DFT results

GGA-PBEsol run on Pt₅AuZn₂ (Pbam, orthorhombic), neutral missing Au atom (VAu), 32-atom cell finished: N(E) within ~0.4 eV of EF = 0.763 states/eV per atom
HSE06 run on SrSn₄(110) (Cmcm, orthorhombic), 9.1 Å film finished: computed band gap = 0.0 eV; vs measured: bulk SrSn4 (Cmcm): band gap = 0 eV (a metal, no gap)
r2SCAN+SOC run on Ca4MgAu (F-43m), Al substituting for Mg, 1 in 4 finished: energy of substitution = -0.3 eV
r²SCAN run on Sc2Pt7RhIn6 (Pm) (remark: doubtful: the cells may differ in a second way, such as a distortion that only some of them made, so their differences needn't come from the stated change) finished: lattice parameter along the a axis = 8.004 angstrom, b lattice parameter = 4.624 angstrom, c-axis lattice parameter = 8.026 angstrom, β (conventional cell) = 109.2 °
r²SCAN run on Ru₂Rh₃CoAl₆ (Fmmm, orthorhombic) (remark: doubtful) finished: N(E) within ~0.4 eV of EF = 0.259 states/eV per atom
optB88-vdW run on Hf₃Zr₃CN₃ (P1, triclinic), neutral missing Hf atom (VHf) (site 3 of 3), 30-atom cell finished: N(E) within ~0.4 eV of EF = 0.502 states/eV per atom
HSE12s run on Ti₃WRu₄(112̄0) (R3̄m, rhombohedral), 6.5 Å film (remark: doubtful: it includes the strain energy of another functional's geometry) finished: specific surface energy = 2.7 J m-2
GGA-PBEsol run on Cu₃VS₄ (I4̄2m, tetragonal), neutral missing Cu atom (Va_Cu) (site 1 of 2), 32-atom cell finished: mean outward NN displacement Δr around the defect = -0.042 angstrom, largest displacement of a host atom = 0.066 angstrom
r²SCAN run on Ir₃Rh (C2/m, monoclinic), neutral missing Ir atom (VIr) (site 2 of 3), 32-atom cell finished: N(E) within ~0.4 eV of EF = 1.015 states/eV per atom
BEEF-vdW run on Sc₄O₅(001) (I4/m, tetragonal), 8.6 Å film (remark: doubtful: it includes the strain energy of another functional's geometry) finished: specific surface energy = 0.9 J m-2
SOGGA run on Sr₃Au₂Sn(101) (P4/mmm, tetragonal), 10.8 Å film finished: work function φ = 3.1 eV
AM05 run on MnAuCuAl (F4̄3m, cubic) finished: net magnetization = 0.9 μB/atom
PET-OMat-S (machine-learned potential) run on NbMoSe₄ (Pmma, orthorhombic) (remark: doubtful: it includes the strain energy of another functional's geometry) finished: E_f = -0.7 eV/atom
GGA-PBEsol run on Zr₆VNiO₂ (Amm2, orthorhombic) finished: computed band gap = 0.0 eV
mBEEF run on V₈Rh (I4/mmm, tetragonal), substitutional Hf impurity at the vanadium site (Hf_V) (next to 8 V), 1 in 24 finished: N(E) within ~0.4 eV of EF = 1.121 states/eV per atom
HSE06 run on MgRh₄Zn₂Ge (P4/mmm, tetragonal) finished: atomic volume = 14 Å3/atom
r²SCAN run on Au₆Ag₂Ge(010) (Cmmm, orthorhombic), 14.1 Å film finished: work function φ = 4.9 eV
GGA-PBEsol run on BaSrSbCl (R3m, rhombohedral) (remark: doubtful) finished: conduction-band effective mass = 0.40 mₑ
r²SCAN run on MgLa₂Y (C2/m, monoclinic) finished: shortest interatomic distance = 3.322 angstrom
MS0 run on LuB₂C (Pbam, orthorhombic), neutral C antisite on the B site (CB) (next to 2 B and 1 C), 32-atom cell, from the pure elements (remark: doubtful: it includes the strain energy of another functional's geometry) finished: ΔEf = 1.5 eV
HSE06 run on Zr₂TiIr₂In₃ (Amm2, orthorhombic), substitutional Ta impurity at the Zr site (TaZr), 1 in 6 finished: N(E) within ~0.4 eV of EF = 0.326 states/eV per atom
HSE06 run on MnPd₄(001) (I4/m, tetragonal), 5.9 Å film (remark: not the ground state; doubtful) finished: work function φ = 4.7 eV
PBEsol+DMFT run on TaMoN (P4/nmm) finished: computed band gap = 0.0 eV
HSE06 run on ScAuSi (P-6m2) finished: N(E) within ~0.2 eV of EF = 0.180 states/eV per atom
r²SCAN run on La₁₂AgAl₃ (P4/mmm, tetragonal), neutral missing La atom (VLa) (site 4 of 5), 32-atom cell (remark: doubtful: the cell's symmetry or starting geometry may have kept it from a lower structure) finished: mean outward NN displacement Δr around the defect = -0.092 angstrom, largest displacement of a host atom = 0.651 angstrom
optB88-vdW run on Hf2ZrTaS8 (Cm), As substituting for S (site 6 of 8), 1 in 16 (remark: doubtful: it includes the strain energy of another functional's geometry) finished: energy of substitution = 2.1 eV
HSE06 run on Zr₃S₂Se₄, neutral S antisite on the Se site (SSe) (site 2 of 2) in a sheet, 27-atom cell finished: electron affinity = 4.9 eV
MS1 run on HfTa₄Sb₄ (I4/m, tetragonal) finished: N(E) within ~0.4 eV of EF = 0.464 states/eV per atom
r²SCAN run on AuCu₂Sn₃ (R3̄, rhombohedral) finished: atomic volume = 20 Å3/atom
TM run on Nb₃Te₄ (P6₃/m, hexagonal) finished: N(E) within ~0.4 eV of EF = 0.460 states/eV per atom
r²SCAN run on Nb₃Mo₁₃ (Pm3̄m, cubic) finished: Hill shear modulus = 119.2 GPa, modulus of elasticity (Hill average) = 309.4 GPa, c11 = 478.1 GPa, c12 = 143.3 GPa, c44 = 94.72 GPa, νH = 0.298
r2SCAN+rVV10+SOC run on barite-type barium chromate(VI), (100) surface plane, 9.0 Å film finished: computed band gap = 2.9 eV; vs measured: bulk BaCrO4 (Pnma): band gap = 2.63 eV